Measurements on InSb2S4Cl (C2/m) find a volume of 24.32 Å³/atom (293 K, diffraction). According to LAK, InSb₂S₄Cl (space group No. 12) has a mean atomic volume of 26.3 Å^3/atom. In experiments on Rb2Zn3(SeO3)4 (P21/c), the volume is 17.32 Å³/atom (293 K, diffraction). At the PBE+D3 level, Rb₂Zn₃(SeO₃)₄ (space group No. 14) shows a mean atomic volume of 17.6 Å^3/atom.